Crystal & Symmetry & System & Theory & Remark & Result & expt. \\
\hline
SnSi11 & #115 & gallium incorporated on the tin sublattice (Ga_Sn), 1 in 4 & DFT-r2SCAN & - & computed largest eigenvalue gap in the neighborhood of the Fermi level 0.374 eV; computed energy of the lowest unoccupied state relative to the highest occupied state 0.000 eV & - \\
Sn3SeTe2 & P-3m1 & (11-20) surface, 8.7 Å film & PBE+rVV10L & - & ionization energy 4.47 eV & - \\
hcp Pd & #194 & (0001) slab, 4.6 Å film & DFT-PBE & - & average nearest-neighbour interatomic distance 2.768 Å; vertical distance between the film's topmost and bottommost nuclei 2.302 Å; closest atom–atom distance 2.768 Å & - \\
GaAlP2 & P-4m2 & (100) surface, 5.8 Å film & DFT (LDA) & - & conduction band minimum below the vacuum level 5.37 eV & - \\
RuPtPd4Bi6 & #148 & - & DFT-PBEsol & - & V/N 21.9 Å³/atom & - \\
SnC3Si8 & #21 & - & DFT-PBEsol & - & density of states within about 0.4 eV of the Fermi energy 0.139 states/eV per atom; ΔH_mix relative to SnSi2 (I41/amd) and CSi2 (I41/amd) 161.7 meV atom⁻¹ & - \\
Bi2Sb2Se3Te3 & #8 & 2D slab, 2 layers & HSE06@PBE & doubtful & conduction band minimum below the vacuum level 4.74 eV & - \\
NiFe & #166 & (11-20) slab, 7.6 Å film & DFT-PBE & - & total magnetic moment per atom 1.70 Bohr magnetons per atom & - \\
In2GaAs3 & #119 & neutral gallium on the indium site (Ga_In), 30-atom cell & DFT-HSE06 & - & computed largest eigenvalue gap in the neighborhood of the Fermi level 0.680 eV; computed energy of the lowest unoccupied state relative to the highest occupied state 0.680 eV & - \\
SnGeO4 & #14 & (010) slab, 4.6 Å film & DFT-PBEsol & - & conduction band minimum below the vacuum level 6.14 eV & - \\
RbNaTiF6 & #216 & (110) slab, 12.0 Å film & DFT-HSE06 & - & conduction band minimum below the vacuum level 3.52 eV & - \\
KAg2AsO4 & #121 & (100) slab, 11.8 Å film & DFT-r2SCAN & - & surface energy γ 0.39 J m-2 & - \\
SnO2 & Cmmm & neutral O vacancy (site 2 of 2), under -2.4% of biaxial strain in the (110) plane, 24-atom cell, O-rich & MACE-MPA-0+D3(BJ) (machine-learned potential) & - & formation energy 4.75 eV & - \\
CsKPdBr4 & #47 & neutral palladium-site vacancy (V_Pd), 28-atom cell & B3LYP & doubtful & computed largest eigenvalue gap in the neighborhood of the Fermi level 2.170 eV & - \\
zinc-blende CdTe & F-43m & (110) surface, 4.7 Å film & DFT-HSE06 & - & computed direct gap E_g,dir 2.692 eV & bulk CdTe (zincblende, F-43m): band gap = 1.56 eV (300 K) \\
NiAs2 & #225 & - & DFT-PBEsol & - & V/N 16.1 Å³/atom & NiAs2 (Pnnm): volume = 16.29 Å³/atom (diffraction) \\
Cs4RbF5 & #12 & (010) slab, 8.5 Å film & PET-MAD-S 1.6 (machine-learned potential) & - & surface energy γ 0.31 J m-2 & - \\
LaBiO2I2 & #99 & 2D slab, 2 layers & PBE+D4 & doubtful & ionization energy 6.40 eV & - \\
W2Mo5 & C2/m & (001) surface, 15.7 Å film & DFT-PBE & - & vacuum work function 3.83 eV & - \\
Sr3SnHfTiO9 & #38 & - & DFT-r2SCAN & doubtful: it includes the strain energy of another functional's geometry & formation energy -3.24 eV/atom & - \\
ferroelectric LiTaO3 & #161 & - & DFT-PBEsol & - & V/N 10.5 Å³/atom & volume = 10.56 Å³/atom (diffraction) \\
NiAu & #123 & (110) slab, 8.3 Å film & DFT-PBE & - & surface energy γ 1.30 J m-2 & - \\
CdIn2Se4 & Aem2 & Sn substituting for In (site 1 of 2), 25% Sn & DFT-PBE & - & computed energy of the lowest unoccupied state relative to the highest occupied state 0.000 eV & - \\
BiSb3Se3Te3 & #8 & 2D slab, 1 layer & HSE06@PBE & - & computed band-gap energy 1.03 eV & - \\
Zr4Se4TeS3 & - & sheet & DFT-PBE & doubtful: the cell and its end members may not have kept one structure & mixing energy relative to isostructural ZrSeTe and ZrSeS sheets 2.813 meV atom⁻¹ & - \\
Au3In & - & (100) slab, about 7 Å thick, with Cd for the outermost Au & DFT-r2SCAN & doubtful & density of states within about 0.2 eV of the Fermi energy 0.233 states/eV per atom & - \\
Au & #139 & (100) slab, 11.9 Å film & DFT (LDA) & - & density of states within about 0.2 eV of the Fermi energy 0.311 states/eV per atom & - \\
Ni2In3 & P-3m1 & - & PW91 & - & density of states within about 0.2 eV of the Fermi energy 0.357 states/eV per atom & - \\
TiSSe & - & neutral selenium-site vacancy (V_Se) in a sheet, 36-atom cell, from the pure elements & DFT-PBE & doubtful: it includes the strain energy of another functional's geometry & formation energy 1.31 eV & - \\
Si2CGe & #160 & (11-20) slab, 6.8 Å film & PBE+D3(BJ) & - & density of states within about 0.2 eV of the Fermi energy 0.193 states/eV per atom & - \\
CuSe & - & (110) slab, about 8 Å thick & DFT-r2SCAN & - & vacuum work function 5.74 eV & - \\
Sn3CSi20 & #156 & - & DFT-r2SCAN & doubtful: it includes the strain energy of another functional's geometry & formation energy 0.14 eV/atom & - \\